Computed values

We ran HSE06 hybrid DFT on Cs2AuCl (space group #225) and found that its computed energy gap is 3.8 eV.
When MgIrNi2C (space group #123) is calculated with LDA (VWN), the computed energy gap is 0.0 eV.
We ran GW (G0W0 from PBE) on MgS (space group F-43m) and found that its computed energy gap is 5.1 eV.
When CuScSn (space group #186) is calculated with DFT (PBEsol), the computed energy gap is 0.0 eV.
We ran HISS on Mg2Sc6C (space group #225) (fixed Mg2Sc6O cell) and found that its computed energy gap is 0.0 eV.
We ran DD-r2SCANH on MgHgZn2Te4 (space group #82) and found that its computed energy gap is 1.9 eV.
We ran DFT (PBEsol) on Y2VAsO8 (space group #119) and found that its computed energy gap is 3.4 eV.
When AgBiSBr2 (space group #63) (fixed AgBiSCl2 cell) is calculated with HSE06 hybrid DFT, the computed energy gap is 1.5 eV.
We ran HSE06 hybrid DFT on CoNiAs (space group #189) and found that its computed energy gap is 0.0 eV.
We ran LDA (VWN) on ZrSiO4 (space group I41/amd) and found that its computed energy gap is 4.6 eV. In experiments on it, the band gap is 7.1 eV (estimate from synchrotron-excited luminescence spectra).
When GeO2 (space group #141) is calculated with GW (G0W0 from PBE), the computed energy gap is 4.6 eV. When GeO2 (rutile, P42/mnm) is measured, the optical gap is 5.35 eV (direct-allowed transition).
We ran HSE06+D3(BJ) on Hf2TiSe6 (space group #148) (+3% (0001) biaxial strain) and found that its computed energy gap is 0.5 eV.